Calculations on a neutral missing titanium atom in Ti2GeSi3 (Pmmn) with r2SCAN meta-GGA yield a total magnetic moment change ΔM upon vacancy formation of 0.00 Bohr magnetons.

Calculations on VAs (P6_3/mmc) with r²SCAN+rVV10 yield a mean atomic volume of 16.2 Å^3/atom.

Calculations on AgBi2Te4 (R-3m) with RPBE (remark: on (0001)) yield a potential of zero charge (RPBE) of 0.35 V and an areal double-layer capacitance Cdl from DFT-RPBE of 13.4 μF/cm².

With r2SCAN meta-GGA, we obtain for Al2SnO4 (Cm) a formation energy from the elements of -2.59 eV/atom.

With r2SCAN meta-GGA, we obtain for L21 Co2VAl a largest local moment of 1.12 Bohr magnetons, a Js of 0.50 T, a modulus of the electron spin polarization P(EF) of 100 % and an E(lowest non-FM order) − E(FM) of 98 meV per magnetic atom. Experimentally, it has an ordered moment of 0.92 μB (for Co) and a net moment of 0.487 μB/atom.

With r²SCAN+U, we obtain for Ca4Fe14O25 (R32) a bulk modulus B0 of 162 GPa.

With HSE06 hybrid DFT, we obtain for Ba4HfTi3O12 (I4mm) a calculated E_gap of 3.64 eV.

Calculations on Lu6Y6Ni2CuGa3Ge6 (P2_1/m) with r2SCAN meta-GGA yield a density ρ of 7.63 g/cm³, an energy above the convex hull of competing phases of 81 meV per atom, a crystal binding energy relative to isolated atoms of 4.74 eV/atom and a total density of states (TDOS) at EF of 0.54 per eV per atom.

With r2SCAN meta-GGA, we obtain for CaPd2Ga2 (P4/nmm) a bulk modulus B0 of 95 GPa.

Calculations on the InAlSe2 (310) surface (I4/mcm) with r²SCAN+rVV10 yield a surface energy γ of 0.38 J m⁻².

Calculations on PbSm2ZrO7 (Ama2) with r2SCAN meta-GGA (remark: 4f moments left out) yield a net magnetization of 0.00 μB/atom.

With DD-r²SCANH with spin-orbit coupling, we obtain for BiMgZnO2(AsO4) (P2_1/m) a DD-r2SCANH minimum direct gap minus fundamental gap of 0.11 eV.